Relaxed structures from a DFT study of InGaZnO4 (R3m) with Ti on 4% of the In sites (4.9×10²⁰ cm⁻³); crystal with Ga and Zn in separate layers, periodic array of neutral dopants, at the undoped r2SCAN lattice

They can include metastable forms, forms that only their symmetry keeps from distorting, and reference structures, such as a clean host or a free molecule. Many lattices were held, and may come from another functional.

A doped cell (25 Ga, 24 In, 100 O, 1 Ti and 25 Zn atoms), relaxed in r2SCAN on the undoped crystal's lattice:
175
Lattice="0 -9.557 -8.5883 8.2766 -4.7785 8.5883 -8.2766 -4.7785 8.5883" pbc="T T T"
Ga -1.673 -10.502 -6.071
Ga 1.652 -10.513 -6.07
Ga -0.013 -7.653 -6.061
O -0.019 -9.566 -6.036
O 1.645 -10.515 -4.115
O -1.806 -10.426 -4.082
O -0.028 -7.662 -4.085
In -4.965 -12.404 -3.068
In -1.656 -12.404 -3.068
In 1.657 -12.425 -3.051
In -0.018 -9.567 -3.068
In -1.673 -6.701 -3.068
In 4.966 -12.425 -3.046
In 3.305 -9.556 -3.038
In 1.65 -6.693 -3.022
In -0.002 -3.828 -3.038
Ti -3.311 -9.557 -2.949
O -0.029 -11.451 -2.003
O 3.302 -11.469 -1.99
O -3.311 -11.272 -2.003
O -1.825 -8.699 -2.003
O 1.62 -8.615 -1.981
O -0.029 -5.758 -1.981
Zn -3.311 -11.452 0.004
Zn 0.003 -11.47 -0.018
Zn 3.312 -11.471 -0.026
Zn -4.952 -8.61 0.004
Zn -1.67 -8.61 0.004
Zn 1.652 -8.605 -0.008
Zn -0.005 -5.736 -0.008
Zn 3.309 -5.735 -0.005
O -4.961 -12.409 0.544
O -1.661 -12.409 0.544
O 4.966 -12.407 0.541
O -0.015 -9.56 0.544
O -1.665 -6.702 0.544
O 1.648 -6.694 0.55
O 1.659 -12.426 0.558
O -3.311 -9.557 0.581
O 3.305 -9.569 0.553
O -0.013 -3.821 0.553
O 4.966 -14.336 2.4
Ga -3.311 -15.287 2.523
Ga 0.003 -15.292 2.518
Ga 3.328 -15.281 2.517
O -4.971 -14.33 2.502
O -1.65 -14.33 2.502
Ga -4.97 -12.422 2.53
Ga -1.652 -12.422 2.53
Ga 1.669 -12.432 2.527
Ga 4.966 -12.445 2.517
O -6.636 -11.477 2.518
O -3.311 -11.472 2.519
O 0.015 -11.477 2.518
Ga -6.621 -9.561 2.53
Ga -3.311 -9.557 2.549
Ga 0 -9.561 2.53
Ga 3.313 -9.56 2.518
Ga 6.619 -9.56 2.518
O -4.969 -8.599 2.519
O -1.652 -8.599 2.519
O 1.653 -8.608 2.502
O 4.966 -8.603 2.5
Ga -4.962 -6.688 2.53
Ga -1.659 -6.688 2.53
Ga 1.652 -6.692 2.523
Ga 4.966 -6.689 2.517
O -3.311 -5.717 2.518
O -0.007 -5.733 2.502
O 3.307 -5.736 2.499
Ga -3.311 -3.808 2.527
Ga -0.001 -3.82 2.518
Ga 3.311 -3.823 2.517
O 1.654 -2.866 2.5
O 1.675 -14.344 2.553
O 3.328 -11.481 2.553
O 6.604 -11.481 2.553
O -1.657 -2.846 2.553
O -3.311 -15.287 4.476
O 0.011 -15.293 4.473
O 3.462 -15.204 4.506
O 4.966 -12.598 4.506
O -4.975 -12.425 4.487
O -1.646 -12.425 4.487
O 1.683 -12.44 4.503
O -6.626 -9.565 4.487
O -3.311 -9.557 4.493
O 0.005 -9.565 4.487
O 3.318 -9.565 4.473
O 6.614 -9.565 4.473
O -4.962 -6.682 4.487
O -1.66 -6.682 4.487
O 1.652 -6.692 4.476
O 4.966 -6.689 4.471
O -3.311 -3.791 4.503
O -0.004 -3.813 4.473
O 3.311 -3.823 4.471
In -0.002 -17.204 5.537
In 1.674 -14.345 5.521
In 3.328 -11.479 5.521
In 4.966 -8.599 5.537
In 3.311 -5.734 5.542
In 6.621 -5.734 5.542
In -1.65 -14.335 5.55
In -3.311 -11.471 5.56
In 0.005 -11.471 5.566
In -4.968 -8.6 5.56
In -1.653 -8.6 5.56
In 1.657 -8.606 5.55
In -6.618 -5.73 5.55
In -3.311 -5.729 5.566
In -0.003 -5.73 5.55
O -1.647 -16.247 6.598
O 1.685 -16.23 6.585
O 3.481 -13.478 6.586
O -3.311 -13.386 6.612
O 0.035 -13.393 6.608
O -4.97 -10.515 6.614
O -1.651 -10.515 6.614
O 1.685 -10.536 6.608
O 4.966 -10.547 6.585
O 3.315 -7.653 6.598
O 6.617 -7.653 6.598
O -6.627 -7.642 6.612
O -3.311 -7.64 6.614
O 0.006 -7.642 6.612
O 1.651 -4.771 6.598
O 4.966 -4.779 6.607
O -4.96 -4.742 6.608
O -1.661 -4.742 6.608
Zn -1.657 -16.25 8.562
Zn 1.653 -16.248 8.571
Zn -3.311 -13.385 8.581
Zn 0.004 -13.383 8.58
Zn -1.654 -10.514 8.583
Zn 1.66 -10.514 8.58
Zn 4.966 -10.51 8.571
Zn -6.626 -7.643 8.581
Zn -3.311 -7.644 8.583
Zn 0.004 -7.643 8.581
Zn 3.312 -7.643 8.562
Zn 6.62 -7.643 8.562
Zn -4.967 -4.774 8.58
Zn -1.654 -4.774 8.58
Zn 1.659 -4.779 8.562
Zn 4.966 -4.779 8.58
O -0.004 -17.205 9.147
O -1.65 -14.348 9.142
O 1.671 -14.338 9.132
O -3.311 -11.473 9.136
O 0.007 -11.472 9.138
O 3.321 -11.48 9.132
O -4.97 -8.599 9.136
O -1.652 -8.599 9.136
O 1.669 -8.6 9.142
O 4.966 -8.597 9.147
O -6.629 -5.723 9.142
O -3.311 -5.726 9.138
O 0.008 -5.723 9.142
O 3.296 -5.743 9.129
O 6.636 -5.743 9.129
O 0.002 -13.387 11.091
Ga 0.004 -11.471 11.111
O -1.652 -10.515 11.087
O 1.663 -10.511 11.091
Ga -1.656 -8.602 11.106
Ga 1.657 -8.598 11.107
O -3.311 -7.642 11.087
O 0.002 -7.645 11.088
O 3.313 -7.625 11.141
O 0.004 -11.471 13.064
O -1.656 -8.602 13.059
O 1.659 -8.591 13.061
O 0.004 -9.55 15.187
Zn -0.003 -9.557 17.15
